Computed values

Crystal; Symmetry; Functional; Remark; Result; experimental value
RbClO₃; R3m; revPBE+D3; without LO-TO splitting; maximum zone-center phonon frequency (no LO-TO splitting) 896 cm-1; -
M-type hexaferrite PbFe₁₂O₁₉; -; B3LYP; -; E_form -1.7 eV atom⁻¹; -
CdI2-type SnSe₂; -; LAK; -; E_form -0.3 eV atom⁻¹; formation enthalpy = -120 kJ/mol (298 K, thermochemical tables)
Nb₂CAs MAX phase; P6₃/mmc; MS2; -; "unit cell dimension a 3.314 Å; unit cell dimension c 11.908 Å"; a = 3.322, c = 11.911 Å (293 K, powder XRD)